DFT results

| Crystal | Symmetry | System | Method | Result | measured |
|---|---|---|---|---|---|
| Ru₃W | Pmm2 | - | MACE-MPA-0 (machine-learned potential) | volume 14.5 Å³/atom | - |
| In3AlP2As2 | P3m1 | -4.5% uniaxial strain along [1-100], other dimensions held | HSE | calculated smallest direct gap 1.081 eV; energy relative to the unstrained cell 19.54 meV/atom; uniaxial stress, positive in tension -5.526 GPa | - |
| palmierite-type V₂Sr₃O₈ | - | under biaxial strain of -3.6% in the (0001) plane | r²SCAN | lattice constant a 5.407 Å; lattice constant c 20.60 Å; density 4.706 g/cm³; mean distance to the nearest neighbour 1.884 Å; shortest distance from V to its first shell of neighbours 1.698 Å; longest distance from V to its first shell of neighbours 1.705 Å | unstrained V2Sr3O8 (R-3m): a = 5.621, c = 20.1 Å (diffraction) |
| La₂BaO₄ | Fd3̄m | - | r2SCAN50 | calculated smallest direct gap 7.757 eV | - |